First-principles data

- ordered MgSnP$_{1.5}$As$_{0.5}$ (No. 5): PBEsol lowest optical phonon at the zone centre (negative if imaginary) 73.02 cm⁻¹
- Rh2ZnIn (P4/mmm): HSE06 calculated band gap 0.00 eV
- K$_{2}$SrSiO$_{4}$ (No. 121): AM05 volume 16.7 Å³/atom
- FeNi$_{5}$ (No. 65): PBEsol density of states within about 0.2 eV of the Fermi level 0.953 states/eV per atom, spin polarisation near the Fermi level -67.05 %, shear modulus (Hill average) 110.3 GPa, Young's modulus (Hill average) 284.8 GPa, largest spin moment on one atom 2.805 μB, Poisson's ratio (Hill average) 0.291
- YCuInGa₄ (P4/mmm): MS2 (remark: doubtful: it includes the strain energy of another functional's geometry) formation energy -0.34 eV/atom
- Li2ScBO4 (I-4): PBEsol calculated band gap 4.73 eV
- Ca$_{2}$AuCuP$_{2}$ (No. 187): v2-sregTM density of states within about 0.2 eV of the Fermi level 0.206 states/eV per atom
- CsRb$_{2}$Au$_{3}$As$_{2}$ (No. 166): PBEsol (remark: without LO-TO splitting) highest zone-center phonon 222 cm-1
- Mn2AlB2 MAB phase (Cmmm), +2% uniaxial strain along [100], other dimensions held: HSE06 density of states within about 0.2 eV of the Fermi level 0.105 states/eV per atom, spin polarisation near the Fermi level 91.55 %, largest spin moment on one atom 0.631 μB, energy relative to the unstrained cell 5.611 meV/atom, uniaxial stress, positive in tension 9.984 GPa [expt.: unstrained Mn2AlB2 (Cmmm): ordered moment = 0.71 μB (for Mn, 1.6 K, neutron powder diffraction)]
- MnPt$_{5}$ (No. 10): PBEsol magnetic moment 0.76 μB/atom
- rhombohedral sodium azide, started as R3m: PBEsol calculated smallest direct gap 4.427 eV
- HfPt2Au (P4/mmm), on the lattice of HfPt2Ni: HSE06 (remark: without LO-TO splitting) highest zone-center phonon 202 cm-1
- NaBeBi (P63/mmc): MS2 volume 24.4 Å³/atom
- Ba$_{2}$NiZnAs$_{2}$ (No. 187): PBEsol (remark: doubtful: two programs disagree under PBEsol) resistivity times mean free path, ρλ (along c) 47.00 10⁻¹⁶ Ω m²
- ScRu$_{3}$B$_{2}$ (No. 191): optB88-vdW density of states within about 0.2 eV of the Fermi level 0.612 states/eV per atom
- hawleyite (cadmium(II) sulfide), +2.4% uniaxial strain along [111], other dimensions held: r²SCAN lowest optical phonon at the zone centre (negative if imaginary) 217.4 cm⁻¹, mean electronic relative permittivity 5.525, long-wavelength refractive index (mean over directions) 2.350 [expt.: unstrained CdS (hawleyite, F-43m): refractive index = 2.5 (at 589 nm); unstrained CdS (zincblende, F-43m): electronic permittivity = 5.27]